First-principles data

1. niobium vanadium molybdenum carbide (NbV$_{4}$MoC$_{6}$) [P$\bar{6}$m2, #187]: PET-OMat-S (machine-learned potential) volume 10 Å³ per atom
2. yttrium ruthenium silicide (YRu$_{3}$Si$_{2}$) [P6/mmm, #191]: GGA-PBEsol volume 16 Å³ per atom
3. barium lead titanium oxide (BaPbTi$_{2}$O$_{6}$) [I4mm, #107]: MACE-MPA-0 (machine-learned potential) (remark: doubtful: it relaxed to a cell whose proportions differ from the given one's by over 8%) volume 14 Å³ per atom
4. cubic perovskite lead titanate, initial space group: Pm-3m: GGA-PBE volume 13 Å³ per atom [measured: PbTiO3 (P4mm): volume = 12.63 Å³/atom (diffraction)]
5. mercury zinc telluride (HgZnTe$_{2}$) [P3m1, #156]: vdW-DF-cx volume 33 Å³ per atom
6. Ge$_{2}$MoNb$_{2}$Si$_{4}$ [Cm, #8]: GGA-PBEsol volume 15 Å³ per atom
7. lanthanum nickel zinc silicide (LaNiZnSi) [Cmmm, #65]: r2SCAN meta-GGA volume 19 Å³ per atom
8. hcp La [P63/mmc], -0.8% biaxial strain in the (0001) plane: GGA-PBEsol volume 34 Å³ per atom [measured: unstrained La (Fm-3m): volume = 37.03 Å³/atom (diffraction)]